Simulation summary

At the HSE06 hybrid DFT level, tetragonal silver iron selenide AgFeSe2 (P-4m2) shows a theoretical band gap of 1.27 eV. As measured, AgFeSe2 (phase not stated) has a band gap of 0.23 eV. At the r2SCAN+rVV10 level, orthorhombic thorium vanadium nitride Th2VN3 (Immm) shows a V/N of 14.7 Å³/atom. At the r2SCAN meta-GGA level, rhombohedral HoCuGeCl6 (R3) shows a hydrostatic piezoelectric charge coefficient of 52.2 pC/N, a maximum shear piezoelectric coefficient of 52.5 pC/N and a k²_max (thickness-shear mode) of 13.9 %. According to HSE06 hybrid DFT, Zn2AsPSe6 (R3) has a theoretical band gap of 1.95 eV. According to the Bethe-Salpeter equation (on r2SCAN's bands), triclinic CsZrBrCl6 (P-1) has a S1 exciton binding energy (BSE) of 1.653 eV, an energy separation from S1 to the first bright excitonic state of 879 meV, a total oscillator strength density of the lowest-lying bright exciton of 0.11 per nm³, a first bright exciton's oscillator strength in its most strongly absorbed polarisation of 0.3 per nm³ and a ΔEST of 675.4 meV. According to r2SCAN meta-GGA, orthorhombic hafnium manganese arsenide HfMnAs (Pnma) has a theoretical band gap of 0.00 eV. At the an independent-particle absorption spectrum (r2SCAN+rVV10, shifted to HSE06's gap) level, rhombohedral rubidium niobium sulfide RbNbS2 (R3m) (gap: HSE06, wavelength: 589, thickness: 500) shows a theoretical energy of the absorption threshold above the fundamental gap of 0.40 eV, a spread in the absorption edge across light polarizations of 0.26 eV, a linear absorption coefficient at a wavelength of 589 nm of 30.47 per μm, a photovoltaic efficiency limit for an absorber thickness of 500 nm of 21.1 %, a refractive index at 589 nm of 3.47 and a birefringence at a wavelength of 589 nm of 1.308. At the r2SCAN+rVV10 level, orthorhombic rubidium tantalum oxide Rb3TaO4 (Pnma) shows a V/N of 23.8 Å³/atom. At the r2SCAN+rVV10 level, tetragonal LiGaGeS4 (I-4) shows a V/N of 21.4 Å³/atom. According to HSE06 hybrid DFT, CuInSnSe4 (I-4) has a theoretical band gap of 1.27 eV. Experimentally, CuInSnSe4 (tetragonal) has a band gap of 0.71 eV. According to r2SCAN meta-GGA, orthorhombic BaCdOS (Pnma) has a magnetic moment per atom of 0.00 μB per atom. According to r2SCAN+rVV10, monoclinic Tb4N2Se3 (C2/m) has a mass per unit volume of 7.26 g/cm^3 and a formation energy ΔEcp relative to the most competing phases of -11 meV atom⁻¹. According to r2SCAN+rVV10, cubic Li6O(PO4)Cl (F-43m) has an asymmetry parameter of the electric field gradient at the lithium site of 0.82 and a quadrupole coupling constant CQ of ⁷Li of 0.290 MHz. According to r2SCAN meta-GGA, tetragonal YNiBC (P4/nmm) has a root mean square Fermi velocity of 5.71 10⁵ m/s and an intermediate-to-minimum plasma frequency ratio of 1.1. According to r2SCAN, from the Fermi surface, RbMnTe2 (I-4m2) has a direction-averaged plasma frequency of 2.18 eV. According to r2SCAN meta-GGA, tetragonal HfGeO4 (I4_1/a) has a theoretical band gap of 4.92 eV. According to r2SCAN meta-GGA, tetragonal intermetallic MgIn2 (I4_1/amd) has a hyperbolic window width ΔE of 0.00 eV, a chroma in the L*a*b* color space of 0.00, a L* of 96, an a* value of 0.00, a b* (yellowness/blueness) of 0.00 and a lowest plasma energy Ep over electric-field directions of 7.07 eV. According to r2SCAN+rVV10, tetragonal potassium magnesium bismuth telluride KMg2BiTe (I4mm) has a magnetic moment per atom of 0.00 μB per atom. At the DFT (PBEsol) level, hexagonal tin niobium sulfide SnNbS2 (P-6m2) shows a V/N of 20.4 Å³/atom. Experiment gives SnNbS2 (P63/mmc) a volume of 20.78 Å³/atom (diffraction). According to r2SCAN meta-GGA, monoclinic ZnSiSbAs (Cc) has a magnetic moment per atom of 0.00 μB per atom. According to r2SCAN meta-GGA, ScHf3Sn2B4 (P3m1) has a formation energy per atom of -0.80 eV per atom. According to isotropic Eliashberg theory in r2SCAN, Rh3H8 (Pm-3m) has a Tc obtained from the isotropic Eliashberg equations with the r²SCAN functional of 16.0 K. According to r2SCAN+rVV10, trigonal GaTeBr (P3m1) has a highest hole effective mass in any crystal direction of 2.61 m_0, a splitting between the top two valence bands at the VBM of 0.00 eV, a minimum CB to CB+1 separation ΔE_min around the CBM of 1.40 eV, a smallest energy separation to the next band among states near the valence band maximum of 0.00 eV and a mean conduction-band effective mass parallel to the layers of 0.32 m_0. At the r2SCAN, of the electrons alone, at long wavelengths level, tetragonal zirconium oxide ZrO2 (P-42_1m) shows a refractive index of 2.277 and an optical anisotropy Δn of 0.086. Measurements on ZrO2 (baddeleyite, P21/c) find a size of the birefringence of 0.07 (greatest minus least index). Measurements on ZrO2 (phase not stated) find a refractive index of 2.2 (at 633 nm). At the r2SCAN+rVV10 with independent particles and G0W0's gap, where absorption reaches 1 per μm level, hexagonal sodium niobium telluride NaNbTe2 (P6_3/mmc) (remark: by direct transitions alone, 0.45 eV above the indirect gap) shows a photon energy at which the absorption coefficient reaches 1 μm⁻¹ of 1.26 eV. According to r2SCAN meta-GGA, LaPt2B (P6222) has a V/N of 17.8 Å³/atom. Experiment gives LaPt2B (P6222) a volume of 17.38 Å³/atom (diffraction). According to r2SCAN+rVV10, monoclinic SiB2O5 (C2) has a formation energy per atom of -2.70 eV per atom. According to DFT (PBEsol), Li2AuAl3 (P3m1) (wavelength: 300, thickness: 10) has a b* (yellowness/blueness) of 1, a chroma in the L*a*b* color space of 2, an integrated solar absorptance A_sol of an optically flat surface of 26 %, a T_vis (daylight, 10 nm thick film) of 15 %, a hyperbolic window width ΔE of 0.00 eV and a reflectance contrast between polarisations at 300 nm of 2 points. At the HSE06 with spin-orbit coupling where it matters level, trigonal MoSeS (P-3m1) shows an electron effective mass of 0.72 m_0. According to r2SCAN meta-GGA, trigonal PtCu2Au7AlO2 (P3m1) has a formation energy per atom of -0.69 eV per atom. At the r2SCAN+rVV10, averaged at 300 K level, Zr2I3Cl (Pmn21) shows a mean hole effective mass mh* of 1.02 m_0. According to r2SCAN+rVV10, monoclinic Br3F (Cm) has a theoretical band gap of 1.95 eV.